{"formula": "cubic ordered HgTe0.75Se0.25", "sg": "P-43m", "xc": "DFT (PBEsol)", "volume [Å³/atom]": 33.2}
{"formula": "monoclinic ordered Sn0.5Ge0.25Si0.25", "sg": "Pm", "case": "-3% [001] uniaxial strain", "xc": "DFT (r2SCAN)", "volume [Å³/atom]": 27.4}
{"formula": "Pb3Zr2S7", "sg": "I4/mmm", "xc": "DFT-LDA", "volume [Å³/atom]": 23.8}
{"formula": "cubic ordered GeHf0.5Ti0.5O3", "sg": "Fm-3m", "xc": "DFT (r2SCAN)", "volume [Å³/atom]": 12.4}
{"formula": "Zn2GaAl3O8", "sg": "Cm", "case": "-1.5% biaxial strain in the (010) plane", "xc": "MACE-MPA-0 (machine-learned potential)", "volume [Å³/atom]": 10.2}
{"formula": "trigonal Pt2Al3", "sg": "P-3m1", "case": "at 8 GPa", "xc": "MEAM (force field)", "volume [Å³/atom]": 15.6}
{"formula": "RhCu", "sg": "Cmmm", "case": "at 12 GPa", "xc": "DFT (PBE)", "volume [Å³/atom]": 12.7}
{"formula": "cubic Cs2NaBiI6", "sg": "Fm-3m", "case": "(111)-plane biaxial strain: -0.75%", "xc": "PET-MAD-S 1.6 (machine-learned potential)", "volume [Å³/atom]": 46.5}
{"formula": "Ta2Nb2VN5", "sg": "Imm2", "case": "at 6 GPa", "xc": "DFT (PBEsol)", "volume [Å³/atom]": 10.0}
{"formula": "monoclinic Ba3Cd2As4", "sg": "C2/m", "xc": "PET-MAD-S 1.6+D3(BJ) (machine-learned potential)", "volume [Å³/atom]": 29.3, "measured": "volume = 29.56 Å³/atom (296 K, diffraction)"}
{"formula": "monoclinic Mn3NiSb3As5", "sg": "Pm", "xc": "DFT (PBE)", "remark": "not the ground state", "volume [Å³/atom]": 17.9}
{"formula": "trigonal Na2CoNiO4", "sg": "P-3m1", "case": "(0001)-plane biaxial strain: -0.8%", "xc": "DFT (PBEsol)", "volume [Å³/atom]": 9.4}
{"formula": "hexagonal RhTe (rhodium monotelluride)", "sg": "P6_3/mmc", "xc": "DFT (PBE)", "volume [Å³/atom]": 21.1, "measured": "volume = 19.51 Å³/atom (diffraction)"}
{"formula": "chalcopyrite copper indium selenide", "sg": "I-42d", "case": "-2% [001] uniaxial strain", "xc": "DFT (PBEsol)", "volume [Å³/atom]": 24.0, "measured": "unstrained CuInSe2 (I-42d): volume = 24.30 Å³/atom (293 K, diffraction)"}
{"formula": "rhombohedral ScIn2GaO6", "sg": "R3", "case": "-2% [1-100] uniaxial strain", "xc": "SevenNet-l3i5+D3(BJ) (machine-learned potential)", "volume [Å³/atom]": 11.8}
{"formula": "Na2La2Ti3O10", "sg": "I4/mmm", "xc": "DFT (PBEsol)", "volume [Å³/atom]": 12.3, "measured": "volume = 12.36 Å³/atom (diffraction)"}
{"formula": "monoclinic MoMn3O8", "sg": "P2/m", "case": "(001)-plane biaxial strain: +2%", "xc": "SevenNet-l3i5 (machine-learned potential)", "volume [Å³/atom]": 10.8}
{"formula": "hexagonal Sr2Ni5Cd5", "sg": "P-6m2", "xc": "DFT (PBE)", "volume [Å³/atom]": 20.0}
{"formula": "orthorhombic Pb2CdFeO4", "sg": "Pmmm", "xc": "MACE-MPA-0 (machine-learned potential)", "volume [Å³/atom]": 16.1}
{"formula": "elemental silicon-XII", "case": "+0.5% [0001] uniaxial strain", "xc": "DFT (r2SCAN)", "volume [Å³/atom]": 18.3, "measured": "unstrained Si (Fd-3m): volume = 20.02 Å³/atom (diffraction)"}
{"formula": "AuAlSTe", "sg": "R3m", "xc": "DFT-LDA", "volume [Å³/atom]": 24.5}
{"formula": "hexagonal ordered Ge1.5Si1.5N4", "sg": "P-6", "case": "+1.5% [1-100] uniaxial strain", "xc": "PET-OMat-S (machine-learned potential)", "volume [Å³/atom]": 11.7}
{"formula": "tetragonal ordered PbS0.25Se0.75", "sg": "I4/mmm", "xc": "GFN1-xTB (tight binding)", "volume [Å³/atom]": 25.1}
{"formula": "Bi2TaNbO8", "sg": "Pm", "xc": "PET-OMAD-S (machine-learned potential)", "volume [Å³/atom]": 13.9}
{"formula": "orthorhombic NaHZnSiO4", "sg": "P2_12_12_1", "case": "(100)-plane biaxial strain: +1.5%", "xc": "PET-OMAD-S (machine-learned potential)", "volume [Å³/atom]": 11.8}
{"formula": "tetragonal ordered Mg0.6Zn0.4S", "sg": "I4/mmm", "xc": "DFT (PBEsol)", "volume [Å³/atom]": 16.8}
{"formula": "tetragonal Ba3FeVO7", "sg": "I4mm", "xc": "PBE+U", "volume [Å³/atom]": 14.7}
{"formula": "NbW2MoSe8", "sg": "P-6m2", "xc": "GFN1-xTB (tight binding)", "remark": "doubtful: it relaxed to a cell whose proportions differ from the given one's by over 8%", "volume [Å³/atom]": 18.8}
{"formula": "tetragonal LaCuOSe (lanthanum copper oxyselenide)", "sg": "P4/nmm", "case": "(110)-plane biaxial strain: +2%", "xc": "DFT (PBE)", "volume [Å³/atom]": 18.8, "measured": "unstrained LaCuOSe (P4/nmm): volume = 18.19 Å³/atom (diffraction)"}
{"formula": "hexagonal B2NP", "sg": "P-6m2", "xc": "GFN1-xTB (tight binding)", "remark": "doubtful: it relaxed to a cell whose proportions differ from the given one's by over 8%", "volume [Å³/atom]": 13.0}
{"formula": "rhombohedral La2FeScO6", "sg": "R-3", "case": "-3% [0001] uniaxial strain", "xc": "PET-OMat-S (machine-learned potential)", "volume [Å³/atom]": 12.5}
{"formula": "hcp Gd", "sg": "P63/mmc", "xc": "PET-OMat-S (machine-learned potential)", "volume [Å³/atom]": 32.7, "measured": "volume = 33.05 Å³/atom (106 K, diffraction)"}